Simulation summary

Within derived from a Pourbaix diagram (r2SCAN+U, with tabulated energies of ions and oxides), Ni3Fe2TiO8 in P4332 is found to have a maximum Pourbaix decomposition energy per Ni atom at pH 14 from 0.6 to 1.5 V of 0.32 eV.